DFT results

r2SCAN run on scandium sesquiselenide (Sc2Se3) (space group R-3, no. 148) finished: high-frequency relative permittivity = 8.31, lowest optic-mode frequency ω_opt,min = 98 1/cm, highest Γ-point phonon frequency including LO–TO splitting = 313 1/cm, highest principal index of refraction = 2.92, max. principal BEC of Sc = 7.14 e
LDA run on BaSiN2 (space group Cmce) finished: volume per atom = 14.5 Å³/atom [experiment: volume = 15.09 Å³/atom (150 K, diffraction)]
r2SCAN run on Ti2NaN3 (space group Cmc21, no. 36) finished: mass per unit volume = 3.31 g/cm³, energy of cohesion = 5.56 eV/atom
PBE+D3 run on NbZrI4 (space group Cm, no. 8) finished: formation energy per atom = -0.67 eV/atom
r2SCAN run on NaZnInTe3 (space group Cc) finished: volume per atom = 35.0 Å³/atom
PBE run on Ag3Na3Sb2 (space group R-3m, no. 166) finished: calculated band gap = 0.33 eV
G₀W₀@r²SCAN run on TaSbO4 (space group Pna21), start: r²SCAN finished: lowest direct QP gap from one-shot GW starting from r2SCAN = 4.73 eV, G₀W₀/r²SCAN gap difference Eg(direct) − Eg(fundamental) = 0.04 eV [experiment: band gap = 3.7 eV (powder, diffuse reflectance)]
HSE06+D3 run on gallium monoselenide (GaSe) (space group P-3m1, no. 164) finished: magnetic moment per atom = 0.00 Bohr magnetons per atom
r²SCAN+rVV10 run on CdNa2Se2 (space group P3m1, no. 156) finished: magnetic moment per atom = 0.00 Bohr magnetons per atom
PBEsol, at 300 K with vibrations run on Th5Sb4 (space group P63/mcm, no. 193) finished: vibrationally corrected PBEsol equilibrium volume at 300 K = 28.43 Å³/atom
r²SCAN+D4 run on AuPtSbTe3 (space group P3m1, no. 156) finished: magnetic moment per atom = 0.00 Bohr magnetons per atom
r2SCAN run on Zn2Pd3Ba (space group P6/mmm, no. 191) finished: phonon-limited resistivity at 300 K along the most conductive direction (r2SCAN) = 4.99 μΩ·cm, ratio of the largest to the smallest principal resistivity calculated with r2SCAN = 3.92, electrical resistivity due to phonon scattering at 77 K, calculated with Ziman's formula and the r2SCAN functional = 1.93 μΩ·cm, temperature coefficient of the phonon-limited resistivity at 300 K in r2SCAN = 0.348 % per K, Drude relaxation time at 300 K = 20.2 fs, r2SCAN plasma frequency = 4.94 eV
r²SCAN+rVV10 run on Cs3S4I9 (space group P2, no. 3) finished: mass per unit volume = 3.77 g/cm³, decomposition energy (negative if stable) = 55 meV/atom, energy of cohesion = 2.39 eV/atom
r2SCAN run on lithium rhenate(VII) (LiReO4) (space group Fd-3m, no. 227) finished: calculated smallest valence-to-conduction band separation at the same k-point = 4.60 eV
r²SCAN, of the electrons alone, at long wavelengths run on ZnK2Te2 (space group Ibam, no. 72) finished: Δn = 0.221, refractive index = 2.130
r²SCAN+rVV10 run on Rb4CdBr6 (space group R-3c) finished: highest zone-centre vibrational wavenumber excluding the longitudinal-optical (LO) shift = 138 1/cm, position of the strongest Raman peak between 120 and 400 cm⁻¹ = 138 1/cm, absolute Raman efficiency of the dominant line in the 120–400 cm⁻¹ window = 90.8 10⁻⁹ per cm and steradian, combined scattering efficiency of all Raman peaks from 120 to 400 cm⁻¹ (longitudinal optical phonons omitted) = 90.8 10⁻⁹ per cm and steradian, peak area of the strongest Raman mode in the 120–400 cm⁻¹ region normalized to the area of the entire spectrum = 58 %